AlCu2Ti (space group P63/mmc, No. 194) (+0.75% equibiaxial strain in (0001)) was studied in r2SCAN, where its out-of-plane strain normal to (0001) equals -0.381 %.
AgF6S16Sb (space group C2/c, No. 15) (at 1 GPa) was studied in LDA, where its mh* (harmonic average over directions) equals 2.212 m0.
Co3SnY3 (space group Cmcm, No. 63) was studied in HSE06 (remark: doubtful: the cell isn't fully relaxed), where its formation enthalpy equals -0.4 eV per atom.
Within PBEsol, Al4As3In2P3 (space group P3m1, No. 156) is found to have a computed Eg (direct) of 1.002 eV.
Within r2SCAN, AuFePd6 (space group P4/mmm, No. 123) is found to have a magnetization M of 0.6 μ_B/atom.
Ag2AsGaSe4 (space group I-4, No. 82) was studied in SCAN+rVV10, where its E_onset (α = 10 μm⁻¹) equals 1.436 eV, its reflectance (589 nm) equals 37.42 %, its refractive index at a wavelength of 589 nm equals 3.604, its optical extinction coefficient at a wavelength of 589 nm equals 1.355, its refractive index at a wavelength of 193 nm equals 2.026 and its optical extinction coefficient at a wavelength of 193 nm equals 1.919.
ZrTiO4 (space group I41md) (at 9 GPa) was studied in HSE06, where its computed Eg (direct) equals 4.229 eV. In experiments on ZrTiO4 (alloy, Pbcn) at ambient pressure, the band gap is 3.65 eV (diffuse reflectance at room temperature).
Within AM05, Mg2O4Si (space group P-3m1, No. 164) is found to have a computed bandgap of 4.8 eV. Experimentally, Mg2O4Si (forsterite, Pnma) has a band gap of 8.4 eV (single crystal).
Fe5B2 (space group C2/c) was studied in r2SCAN (remark: doubtful), where its min. optical phonon freq. at Γ (imag. as negative) equals 119.1 1/cm.
Within r2SCAN+rVV10, CoI3 (space group C2/m, No. 12) (uniaxially strained by +0.8% along [010]) (remark: doubtful) is found to have an average electron effective mass of 1.22 m0.
Within MACE-MPA-0 (machine-learned potential), CdO4SnZn2 (space group Pmm2, No. 25) (remark: doubtful: it relaxed to a cell whose proportions differ from the given one's by over 8%) is found to have a min. optical phonon freq. at Γ (imag. as negative) of -88.44 1/cm.
Cu2Ni3Sn2 (space group C2/m, No. 12) (at 6 GPa) was studied in rev-vdW-DF2, where its DOS within ~0.2 eV of EF equals 0.560 states/eV per atom.
Within optPBE-vdW, F6TlU (space group R-3, No. 148) is found to have a mean atomic volume of 18 A^3/atom.
Within PBEsol, Nb6Ta (space group I4/mmm, No. 139) (+0.8% equibiaxial strain in (001)) is found to have a DOS within ~0.2 eV of EF of 1.514 states/eV per atom, a strain energy Es of 1.519 meV per atom and an average in-plane normal stress (+ tensile, − compressive) of 1.569 GPa.
Within RPA@r2SCAN, alpha-O (space group C2/m, No. 12) (starting from the C2/c structure) (remark: doubtful: it includes the strain energy of another functional's geometry) is found to have a structural energy difference relative to the C2/m form of -0.04 meV per atom.
Within rev-vdW-DF2, MoTe8Ti2V (space group Pmm2, No. 25) is found to have a magnetization M of 0.1 μ_B/atom.
Within PBEsol, Ba4O2SeTe (space group Amm2, No. 38) is found to have a computed Eg (direct) of 1.582 eV.
Within HSE06+BSE, Ca2MoO5 (space group C2) (-2.25% biaxial strain in the (001) plane) is found to have a binding energy of the first direct exciton of 1.658 eV, an energy of the lowest optically active exciton of 3.316 eV and an index of refraction at 589 nm (excitons included) of 2.055.
C18H10Cl2N2 (space group P21/c, No. 14) was studied in SevenNet-l3i5+D3(BJ) (machine-learned potential) (remark: doubtful: it relaxed to a cell whose proportions differ from the given one's by over 8%), where its mean atomic volume equals 10 A^3/atom. Measurements on it find a volume of 10.05 Å³/atom (113 K, diffraction).
Within r2SCAN+rVV10, AlB4N3P2 (space group Fmm2, No. 42) is found to have an average electron effective mass of 0.44 m0.
In4GaP3As2 (space group Imm2) (+1% biaxial strain in the (001) plane) was studied in HSE06, where its lattice constant a equals 4.205 Å, its b equals 21.12 Å, its lattice parameter c equals 5.788 Å, its mass density equals 4.987 g/cm^3, its average nearest-neighbor distance ⟨dNN⟩ equals 2.510 Å and its minimum first-shell distance around Ga equals 2.390 Å.
AlGaS2Se (space group Cmc21, No. 36) was studied in HSE06+D3, where its mean atomic volume equals 21 A^3/atom.
Co2FePt (space group P4/mmm, No. 123) was studied in EAM (force field), where its min. optical phonon freq. at Γ (imag. as negative) equals 146.0 1/cm.
Within HSE06+D3(BJ), C28H22O2S4 (space group P21/c, No. 14) (at 1 GPa) (remark: doubtful: the cell isn't fully relaxed) is found to have a min. optical phonon freq. at Γ (imag. as negative) of 18.80 1/cm.
Fe2MnNi8 (space group C2/m, No. 12) (uniaxially strained by +2.4% along [100]) was studied in PBEsol, where its distance from iron to the furthest atom in its first coordination sphere equals 2.545 Å and its ⟨ε⊥⟩ equals -0.739 %.
CoMo2W (space group R-3m, No. 166) was studied in EAM (force field) (remark: doubtful: it relaxed to a cell whose proportions differ from the given one's by over 8%), where its elastic stiffness c44 equals 47.52 GPa, its Poisson's ratio from the Hill-averaged bulk and shear moduli equals 0.344, its longitudinal acoustic velocity (polycrystalline average) equals 4.139 km/s, its S-wave velocity of the polycrystalline material equals 2.021 km/s and its θD^el equals 269.0 K.
Within HSE12s, Al3Ti2W (space group Amm2, No. 38) is found to have a computed bandgap of 0.0 eV.
Lu4Sc2IrO12 (space group P1) was studied in MACE-MPA-0 (machine-learned potential), where its mean atomic volume equals 12 A^3/atom.
O6RuTaTi (space group P42nm, No. 102) was studied in SCAN (remark: doubtful: the run may have ended in a false, metastable or unconverged electronic or spin state), where its magnetization M equals 0.0 μ_B/atom.
Within MS-PBEl, h-N3W2 (uniaxially strained by +1.2% along [0001]) is found to have a DOS within ~0.2 eV of EF of 0.371 states/eV per atom.
Within HSE06, ZrBi (space group P213) is found to have a min. optical phonon freq. at Γ (imag. as negative) of 76.34 1/cm.
CuNbO3 (space group P21/c) (-1% biaxial strain in the (001) plane) was studied in HSE12s, where its computed bandgap equals 2.0 eV. Experimentally, unstrained CuNbO3 (C2/m) has a band gap of 1.89 eV (powder, diffuse reflectance).